DFT results

hybrid DFT (HSE06) gives SnWSe4 (P2/m) a DOS near EF (about ±0.2 eV) of 0.230 states/eV per atom.
DFT (PBEsol) gives Ba2CrNbO6 (Fm-3m) (+0.8% uniaxial strain along [111]) (remark: not the ground state) a unit-cell edge length a of 7.998 Å, a density of 6.693 g/cc, a mean nearest-neighbour distance of 2.163 Å, a d_min(Ba–first shell) of 2.818 Å, a longest Ba bond length in the first coordination shell of 2.839 Å and a mean ε_trans of -0.193 %. Experiment gives unstrained Ba2CrNbO6 (Fm-3m) a = 8.055 Å (powder, Rietveld refinement).
PET-OMat-S (machine-learned potential) gives Ti4AlC2N3 (R3m) a B0 of 250 GPa.
LDA+SOC predicts that Fe2Ni9As (P4/mmm) (at p = 5 GPa) has a DOS near EF (about ±0.4 eV) of 0.989 states/eV per atom, a largest local spin magnetic moment μ_spin of 2.723 μB and a maximum absolute local orbital moment of 0.056 μB.
OFR2 predicts that GeSe (P6_3/mmc) ((10-10) plane strained biaxially by -2.4%) has an average volume per atom of 21 Å³/atom. When unstrained GeSe (Pnma) is measured, the volume is 22.57 Å³/atom (diffraction).
DFT (PBEsol) gives Ta6W5Co (Immm) a DOS near EF (about ±0.4 eV) of 0.643 states/eV per atom, a polycrystalline shear modulus in the Voigt-Reuss-Hill approximation of 105.9 GPa, an E_Hill of 279.5 GPa, a ν (Hill average) of 0.319, a polycrystalline longitudinal sound velocity of 4.746 km s⁻¹ and a transverse wave speed cT in a polycrystalline solid of 2.446 km s⁻¹.
r2SCAN+SOC predicts that NbPd6Cu (Amm2) has a DOS near EF (about ±0.4 eV) of 0.691 states/eV per atom.
SevenNet-l3i5 (machine-learned potential) predicts that Ca2GdIn9 (I4/mmm) has a single-crystal elastic constant C44 of 13.36 GPa, a ν (Hill average) of 0.370, a polycrystalline longitudinal sound velocity of 2.826 km s⁻¹, a transverse wave speed cT in a polycrystalline solid of 1.284 km s⁻¹ and a Debye temperature from elastic constants of 145.3 K.
DFT (r2SCAN) gives NiSn4 (P3_121) a formation energy from the elements of 0.0 eV/atom.
PET-OMat-S (machine-learned potential) predicts that LaCu4Sn2 (I4/mcm) (in the unit cell of SrCu4Sn2) has a B0 of 80 GPa.
revTPSS gives Co2Ni3 (I4/mmm) a DOS near EF (about ±0.2 eV) of 0.882 states/eV per atom, a spin polarization P close to the Fermi level of -67.04 % and a largest local spin magnetic moment μ_spin of 1.731 μB.
revTPSS predicts that ScGa2 (P6/mmm) has an average volume per atom of 17 Å³/atom. In the lab, ScGa2 (Imma) shows a volume of 18.06 Å³/atom (diffraction).
DFT (LDA) predicts that Ti3AlC2 (P6_3/mmc) (shear strain of +4.5% between the [1-100] and [0001] directions) has a DOS near EF (about ±0.4 eV) of 0.341 states/eV per atom.
hybrid DFT (HSE06) predicts that Pb2SnS3 (Amm2) (-1% uniaxial deformation along [001]) has a calculated minimum direct band gap of 1.224 eV.
DFT (PBEsol) predicts that LiNbO3-type LiTaO3 (shear strain of +1.12% between the [0001] and [11-20] directions) has a strain energy Es of 0.391 meV atom⁻¹ and a τ_shear of 1.091 GPa.
DFT (r2SCAN) predicts that Y3FeIn5 (P-62m) (remark: not the ground state; doubtful: the run may have ended in a false, metastable or unconverged electronic or spin state) has a DOS near EF (about ±0.2 eV) of 0.664 states/eV per atom, a spin polarization P close to the Fermi level of -47.81 % and a largest local spin magnetic moment μ_spin of 2.710 μB.
SevenNet-0 (machine-learned potential) predicts that Y5Sn3 (P6_3/mcm) has an average volume per atom of 29 Å³/atom. Experimentally, it has a volume of 28.03 Å³/atom (diffraction).
DFT (LDA) predicts that D019 V3Sn (P63/mmc) (-1.5% biaxial strain in the (0001) plane) has a DOS near EF (about ±0.2 eV) of 1.445 states/eV per atom, a strain energy Es of 6.559 meV atom⁻¹ and a mean in-plane stress (negative in compression) of -4.804 GPa.
LAK gives NaCuBi2O2Se2 (P-4m2) (remark: doubtful) a reciprocal of the direction-averaged inverse hole effective mass of 1.268 mₑ.
EAM (force field) predicts that Ti6Co5Ni (Immm) has an average volume per atom of 14 Å³/atom.
OFR2 gives ErTi2Ga4 (I4/mmm) (remark: doubtful) a DOS near EF (about ±0.2 eV) of 1.248 states/eV per atom and a spin polarization P close to the Fermi level of -41.88 %.
DFT (r2SCAN) predicts that ZnO (F-43m) (+3.38% shear strain between [110] and [001]) has a median energy of optical excitations of 7.921 eV, a strain energy Es of 2.919 meV atom⁻¹ and a τ_shear of 2.234 GPa.
DFT (PBEsol) gives hexagonal CdS (+0.5% uniaxial deformation along [1-100]) a reciprocal of the direction-averaged inverse hole effective mass of 0.344 mₑ, a strain energy Es of 0.058 meV atom⁻¹ and a σ (uniaxial, tension positive) of 0.250 GPa. In experiments on unstrained CdS (P63mc), the hole mass is 0.8 m_e (300 K).
PET-OMAD-S (machine-learned potential) predicts that Pd5AuAgIn5 (Cm) ((100) plane strained biaxially by -1%) has a strain energy Es of 2.242 meV atom⁻¹ and a mean in-plane stress (negative in compression) of -1.818 GPa.
HLE16 predicts that Sc3In2Ga2N7 (R3m) has a reciprocal of the direction-averaged inverse hole effective mass of 0.791 mₑ.
SevenNet-l3i5 (machine-learned potential) predicts that ZrTa2SiC4 (R3m) has a formation energy from the elements of -0.3 eV/atom.
SevenNet-l3i5+D3(BJ) (machine-learned potential) predicts that chalcopyrite MgGeAs2 ((100) plane strained biaxially by +2.4%) has a strain energy Es of 4.712 meV atom⁻¹ and a mean in-plane stress (negative in compression) of 1.233 GPa.
DFT (PBEsol) predicts that Ni6AgAl2 (Fmmm) has an average volume per atom of 12 Å³/atom.
DFT (LDA) predicts that Ni2Ge3Si (Aem2) (at 3 GPa) has a DOS near EF (about ±0.4 eV) of 0.345 states/eV per atom.
DFT (r2SCAN) gives Sc4Co2NiZn (R-3m) (+3% uniaxial deformation along [1-100]) a mean ε_trans of -0.896 %.
DFT (LDA) predicts that Cu4Zn2SiGeSe6Te2 (Pm) has a calculated band gap of 0.0 eV.
PBEsol+SOC gives La2MoO6 (I-42m) (remark: doubtful) a reciprocal of the direction-averaged inverse hole effective mass of 2.127 mₑ.